At the DFT-r2SCAN level, Tl3NbO4 (thallium niobium oxide) (#121) shows a formation energy per atom of -1.7 eV/atom. At the DFT-HSE06 level, LaSb (lanthanum antimonide) (#123) (constrained to the PuSb lattice) (remark: doubtful: it relaxed to a cell whose proportions differ from the given one's by over 8%) shows an average DOS within approximately ±0.2 eV of the Fermi level of 0.647 states/eV per atom and a ⟨v_F⟩ of 4.027 10⁵ m/s. According to DFT (LDA), Y2Ir6Al3B (yttrium iridium aluminum boride) (#187) has an average DOS within approximately ±0.4 eV of the Fermi level of 0.486 states/eV per atom. At the PET-OMat-S (machine-learned potential) level, intermetallic WRhPtPd (#99) shows a B_0 of 219 GPa. According to optB88-vdW, intermetallic Ta5W4Mo (#123) (under uniaxial strain of +3% in the [110] direction) has an average DOS within approximately ±0.2 eV of the Fermi level of 0.656 states/eV per atom. According to SOGGA, intermetallic Nb2Au4Cd3 (#164) has an average DOS within approximately ±0.2 eV of the Fermi level of 0.590 states/eV per atom. According to DFT-PBEsol, intermetallic Ta7W (#12) has a calculated E_gap of 0.0 eV. At the DFT-r2SCAN level, intermetallic IrNi6Cu5 (#71) shows a magnetic moment per atom of 0.3 μ_B/atom. At the BEEF-vdW level, Nb2CrSi6 (C222) shows a mean atomic volume of 14 Å3/atom. According to DFT-HSE06, MoP2 (molybdenum phosphide) (#12) (under uniaxial strain of +1.2% in the [001] direction) has a calculated E_gap of 0.0 eV. In experiments on unstrained MoP2 (orthorhombic Cmc21), the band gap is 0 eV (metallic, no gap). According to DFT-HSE06, MgPb4S5 (magnesium lead sulfide) (#166) (under uniaxial strain of -0.5% in the [11-20] direction) has a calculated E_gap of 0.7 eV. At the DFT-r2SCAN level, NbS (P-6m2) (+2% biaxial strain in the (10-10) plane) shows a mean atomic volume of 16 Å3/atom. Experimentally, unstrained NbS (P-6m2) has a volume of 15.55 Å³/atom (diffraction). At the DFT-r2SCAN level, AgGaCl3Br (#1) shows a B_0 of 8 GPa. According to DFT-PBEsol, chalcopyrite MgGeAs2 has a calculated E_gap of 0.7 eV. At the evGW@r2SCAN level, In2Ga2Te3S3 (#8) shows a calculated E_gap of 1.3 eV. According to DFT-PBEsol, cubic LaTiO3 has a mean atomic volume of 12 Å3/atom. As measured, LaTiO3 (Pm-3m) has a volume of 12.05 Å³/atom (diffraction).